AlNb5Sb2 [I4/mcm] by r2SCAN -> ρ 8.30 g/cm3, energy relative to competing phases 15 meV atom⁻¹, cohesive energy 5.48 eV per atom, density of states at the Fermi energy 0.45 per eV per atom
ZnPb2Si2O7 [Fddd] by DD-r2SCANH with spin-orbit coupling -> smallest vertical gap relative to the band gap Eg, both from DD-r2SCANH 0.11 eV
chalcopyrite SnCdAs2 [I-42d] by r2SCAN+rVV10 -> ΔHf -0.18 eV per atom [lab value: formation enthalpy -60.7 kJ/mol, or -0.157 eV/atom]
AlMn8Si7N16 [I-4], V_N^0 defect by r2SCAN -> vacancy-induced change in total magnetic moment 0.23 Bohr magnetons
Pd2Sc [I4/mmm], (001) slab by r2SCAN -> work function 4.29 eV
Zn2O2H2 [Pmn2_1], (110) slab by r2SCAN -> specific surface energy 0.78 J m⁻²
Bi3AsO6 [P-1] by r2SCAN -> shear elastic modulus 16 GPa, Young's modulus 40 GPa
CoFeSb [F-43m] by r2SCAN -> ρ 8.15 g/cm3, energy relative to competing phases 139 meV atom⁻¹, cohesive energy 4.01 eV per atom, density of states at the Fermi energy 0.21 per eV per atom
InMo5B5 [Cmmm], (010) slab by learned potential, on a structure that it relaxed and DFT didn't -> oxygen adsorption energy predicted by a machine-learning interatomic potential on a structure optimised by the potential rather than by DFT 1.07 eV
Sn16In15TlO56 [R-3m] by r2SCAN -> net magnetization 0.00 μ_B/atom
Y8O17 [P-1] by r2SCAN+rVV10 -> bulk modulus 158 GPa
InHf2N [P6_3/mmc], elements: metals by r2SCAN -> formation energy of the most stable exchange antisite pair 3.48 eV
Ti2LiO2N [P6_3/mmc] by r2SCAN -> ρ 4.38 g/cm3, energy relative to competing phases 73 meV atom⁻¹, cohesive energy 6.06 eV per atom, density of states at the Fermi energy 0.14 per eV per atom
MnPd3Te8 [C2/m] by r2SCAN+rVV10 -> atomic volume 24.9 Å³ per atom
WAs2O7 [P1], neutral O vacancy, O-rich by r2SCAN+U -> defect formation energy 2.02 eV
Ga7Ir8Mg [Pm-3m] by r2SCAN -> bulk modulus 238 GPa
triclinic V2Sr2O7 by HSE06 -> calculated Eg (direct) 5.10 eV [lab value: band gap 2.97 eV (powder, UV-visible absorption edge)]
Au2CoZr6 [P-62m] by r2SCAN -> bulk modulus 123 GPa
WLu2O6 [P2/c] by r2SCAN -> ΔHf -3.28 eV per atom
Ti35PtN36 [P4/mmm], V_N^0 defect, N-rich by r2SCAN -> defect formation energy -3.12 eV
Mo3P [I-42m] by r2SCAN+rVV10 -> bulk modulus 276 GPa
Ag3LaSb2S6 [R3] by r2SCAN+rVV10 -> ρ 4.58 g/cm3, energy relative to competing phases 103 meV atom⁻¹, cohesive energy 3.77 eV per atom
Hf2MgLi2N4 [R-3m] by r2SCANh -> calculated band gap 2.56 eV
W2AcTlO8 [I-4] by r2SCAN -> ρ 7.93 g/cm3, energy relative to competing phases 18 meV atom⁻¹, cohesive energy 6.24 eV per atom
Al7Ga8Ag15LaLiSe32 [P2], compare: mixture by LDA -> LDA equilibrium volume 23.64 Å³ per atom, formation energy in the local density approximation -0.534 eV per atom
Ga33O47 [Pm], face: (2 1 0) by a learned potential, on slabs that it relaxed and DFT didn't -> Wulff-averaged surface energy from slabs optimized by a machine learning interatomic potential without DFT relaxation 0.92 J m⁻², surface area share of the dominant form in the equilibrium morphology (slabs relaxed by ML potential, not DFT) 63 %, Wulff shape flatness (MLIP-relaxed slabs, no DFT relaxation) 3.12, elongation of the Wulff construction from slabs optimized with a machine learning interatomic potential but not with DFT 1.05, equilibrium morphology sphericity (slabs optimised by ML potential, not by DFT) 0.73, A({210})/A_total in the Wulff construction (slabs relaxed by MLIP only, not DFT) 2 %
SnB2O4 [Pbcn] by r2SCAN -> average surface energy of the equilibrium crystal shape 0.30 J m⁻², largest {hkl} Wulff area fraction 30 %, equilibrium morphology flatness 1.45, degree of elongation of the equilibrium particle shape 1.31, equilibrium morphology sphericity 0.83, formation energy of a 5 nm nanoparticle -2.163 eV per atom
WSnO4 [Pbcn], (110) slab by r2SCAN+rVV10 -> ionisation energy 6.26 eV
SrRb2B3CN2 [C2] by PBEsol -> net magnetization 0.00 μ_B/atom
Hf6Pb4B3 [R-3m] by r2SCAN -> atomic volume 20.1 Å³ per atom
Ga32NiAs32 [R3m], H_i defect by r2SCAN, against HSE06's band edges -> donor ionisation energy (EC − ED) 0.79 eV, defect acceptor level above the valence band edge 0.93 eV, depth of the deepest CTL from the closest band edge 0.21 eV, formation energy of H_i⁺ at the VBM 1.15 eV
Be2AsBr [I-42d] by HSE06 -> calculated band gap 2.97 eV